## half-Heusler ZrNiBi
r²SCAN results
average volume per atom: 20 Å^3/atom

## BaIn4Se7 in Pc
HSEsol results
average volume per atom: 30 Å^3/atom

## Cs$_{4}$CuCdSnAs in Pmma
r²SCAN results
average volume per atom: 41 Å^3/atom

## L10 NiZn
r²SCAN-L results
average volume per atom: 12 Å^3/atom
lab value: volume 12.19 Å³/atom (diffraction)